First-principles data

r2SCAN run on B2 LuIr (Pm-3m) finished: atomic volume = 18.6 Å³/atom [experiment: volume 18.46 Å³/atom (diffraction)]
HSE06 run on CsAlTe₂ (C2/c, #15) finished: atomic volume = 42.9 Å³/atom
r2SCAN run on NaCu₃Sn₂O₆ (C2/m, #12) finished: density = 5.75 g cm⁻³, signed distance to the hull of all other phases (positive above) = 19 meV per atom, cohesive energy of the solid = 4.38 eV/atom
r2SCAN+U run on Na₄Fe₅Ge₇O₂₄ (P1, #1) finished: E_f = -1.86 eV/atom